{"compound": "(001)-oriented monoclinic In3Pt2Y2 surface", "space_group": "No. 12", "system": "13.6 Å film", "method": "hybrid DFT (HSE06)", "DOS within ~0.2 eV of E_F [states/eV per atom]": 0.454}
{"compound": "hexagonal Nb3S4", "space_group": "No. 176", "system": "Ru-on-Nb substitution, 1 in 12", "method": "PBEsol+DMFT", "largest persistent d-electron local moment in the paramagnet [μB]": 0.138, "max. instantaneous d moment [μB]": 1.658}
{"compound": "Sr6Zn5Al", "space_group": "Cmmm", "system": "(010) surface, 16.2 Å film", "method": "OFR2", "remark": "doubtful: it includes the strain energy of another functional's geometry", "specific surface energy [J/m²]": 0.58}
{"compound": "Mg2ScSn", "space_group": "P4/mmm", "system": "Bi substituting for Sn, 1 in 8", "method": "DFT (r2SCAN)", "DOS within ~0.4 eV of E_F [states/eV per atom]": 0.392}
{"compound": "(010)-oriented orthorhombic Al5Zn2Sr surface", "space_group": "No. 71", "system": "18.3 Å film", "method": "hybrid DFT (HSE06)", "workfunction [eV]": 4.03}
{"compound": "tetragonal SnHgTl2Te4", "space_group": "No. 121", "measured": "volume = 31.54 Å³/atom (175 K, diffraction)", "method": "MACE-MPA-0 (machine-learned potential)", "mean atomic volume [Å³/atom]": 35.1}
{"compound": "(110)-oriented tetragonal PdPtFe2 surface", "space_group": "No. 123", "system": "3.8 Å film", "method": "DFT (r2SCAN)", "calculated band gap [eV]": 0.00}
{"compound": "(001)-oriented cubic RhSrAs surface", "space_group": "No. 198", "system": "9.7 Å film", "method": "DFT (r2SCAN)", "DOS within ~0.2 eV of E_F [states/eV per atom]": 0.462}
{"compound": "(110)-oriented tetragonal Mo3VTa2 surface", "space_group": "No. 123", "system": "8.9 Å film", "method": "r2SCAN+SOC", "DOS within ~0.2 eV of E_F [states/eV per atom]": 0.846}
{"compound": "(100)-oriented monoclinic AgPdF4 surface", "space_group": "No. 12", "system": "7.1 Å film", "method": "SOGGA", "calculated band gap [eV]": 0.00}
{"compound": "(101)-oriented tetragonal PbYb surface", "space_group": "No. 123", "system": "5.5 Å film", "method": "DFT-PBEsol", "remark": "doubtful", "DOS within ~0.2 eV of E_F [states/eV per atom]": 2.090}
{"compound": "monoclinic InPtF6", "space_group": "No. 12", "system": "Zn-on-In substitution, 1 in 4", "method": "MACE-MPA-0 (machine-learned potential)", "remark": "doubtful: it includes the strain energy of another functional's geometry", "substitutional energy [eV]": 0.81}
{"compound": "ScPd7Ga2", "space_group": "I4/mmm", "method": "DFT (r2SCAN)", "DOS within ~0.4 eV of E_F [states/eV per atom]": 0.215}
{"compound": "Rh2Ge", "system": "(100) thin film, about 11 Å thick, with Au for the outermost Rh", "method": "optB86b-vdW", "DOS within ~0.2 eV of E_F [states/eV per atom]": 0.734}
{"compound": "Nb10Ge7", "space_group": "P-31m", "system": "(10-10) surface, 13.4 Å film", "method": "HSE12s", "workfunction [eV]": 4.66}
{"compound": "LiAlSi2O6", "space_group": "C2/c", "measured": "volume = 9.72 Å³/atom (diffraction)", "method": "DFT-PBEsol", "mean atomic volume [Å³/atom]": 9.8}
{"compound": "monoclinic InLa8Mg2", "space_group": "No. 12", "method": "rMS-RPBEl", "calculated band gap [eV]": 0.00}
{"compound": "orthorhombic Cr16Si2Al9", "space_group": "No. 42", "system": "far pair", "method": "DFT (LDA)", "DOS within ~0.4 eV of E_F [states/eV per atom]": 0.800}
{"compound": "Ta2MoPd", "space_group": "P4/mmm", "system": "(110) surface, 4.6 Å film", "method": "hybrid DFT (HSE06)", "workfunction [eV]": 4.28}
{"compound": "(10-10)-oriented trigonal ordered Sn0.25Si0.25Ge0.5 surface", "space_group": "No. 164", "system": "7.1 Å film, hydrogen-capped", "method": "r2SCAN+SOC", "ionisation energy [eV]": 4.59}
{"compound": "monoclinic Ga4B3P7", "space_group": "No. 8", "system": "neutral missing P atom (site 2 of 7), 42-atom cell", "method": "DFT (r2SCAN)", "net μ_spin per cell [μB]": 1, "highest spin magnetic moment among all atomic sites [μB]": 0.247}
{"compound": "cubic CoMoTiHf", "space_group": "No. 216", "system": "Fe-on-Co substitution, 1 in 8", "method": "DFT-PBEsol", "remark": "doubtful", "net μ_spin per cell [μB]": 1.956}
{"compound": "(11-20)-oriented rhombohedral ZnNiIrSr surface", "space_group": "No. 160", "system": "4.2 Å film", "method": "SevenNet-0 (machine-learned potential)", "specific surface energy [J/m²]": 1.30}
{"compound": "Pt7Cu", "space_group": "Fm-3m", "system": "Sc substituting for Pt (next to 12 Pt), 1 in 28", "method": "hybrid DFT (HSE06)", "substitutional energy [eV]": -4.31}